Computed values

compound, space group, case, method, V/N [Å³/atom], experimental value
Sb2O2Te, R3m, -, rev-vdW-DF2, 20.1, -
dilithium oxide, Fm-3m, at 8 GPa, DFT (r2SCAN), 7.4, Li2O (Fm-3m) at ambient pressure: volume 8.26 Å³/atom (diffraction)
TaMoS3Se, P3m1, "(0001) biaxial strain, ε = -2%", PBE+D3(BJ), 18.0, -
BST 50/50, Amm2, "(001) biaxial strain, ε = +4.5%", DFT-PBE, 13.8, -
In2HfWO7, Cm, -, DFT-PBEsol, 15.6, -
NiPt3GeSi3, Pm, "(010) biaxial strain, ε = -2.4%", DFT-PBE, 14.6, -
indium mononitride, P-6m2, -, DFT (LDA), 12.7, InN (P63mc): volume 15.39 Å³/atom (diffraction)
PbSnS2, Pmm2, -, PW91, 26.5, -
TaNbP2, P-6m2, -, DFT-PBEsol, 15.7, -
antifluorite dirubidium sulfide, -, at 1.5 GPa, AM05, 36.5, Rb2S (Fm-3m) at ambient pressure: volume 37.31 Å³/atom (diffraction)
CdZnSSe, R3m, -, Stillinger-Weber (force field), 23.8, -
MoSb, P63/mmc, -, revTPSS, 20.9, -
delafossite copper tantalum nitride, -, -2% uniaxial deformation along [1-100], PET-OMAD-S (machine-learned potential), 12.1, "unstrained CuTaN2 (R-3m): volume 12.38 Å³/atom (293 K, diffraction)"
Ni2AsBr, P-6m2, at 10 GPa, DFT-PBEsol, 14.4, -
monoclinic Nb6C5, C2/m, "(001) biaxial strain, ε = +1.2%", SevenNet-l3i5 (machine-learned potential), 12.6, unstrained Nb6C5 (C2/m): volume 12.00 Å³/atom (diffraction)
Sr2HgB2O6, R-3m, "(0001) biaxial strain, ε = -3%", PET-OMAD-S+D3(BJ) (machine-learned potential), 12.2, -
NaCl-type barium monosulfide, -, -, AM05, 32.5, volume 32.58 Å³/atom (diffraction)
TaTi3Si4, Pmmm, "(100) biaxial strain, ε = -1.2%", MACE-MPA-0 (machine-learned potential), 14.7, -
ordered Hf0.5Ti0.5C, R-3m, -, PET-OMAD-S (machine-learned potential), 11.1, -
Fe7Co, Im-3m, -, PET-OMat-S (machine-learned potential), 11.5, -
fluorite cadmium difluoride, Fm-3m, "(111) biaxial strain, ε = +1.6%", DFT-PBE, 13.9, unstrained CdF2 (Fm-3m): volume 13.03 Å³/atom (diffraction)
1T-PtSe2, P-3m1, -, PBE+D3(BJ), 19.8, volume 20.18 Å³/atom (diffraction)
common salt, -, -, MACE-MPA-0 (machine-learned potential), 23.3, volume 22.19 Å³/atom (diffraction)
Tl2NiSnTe4, I-42m, -, DFT-PBEsol, 28.1, -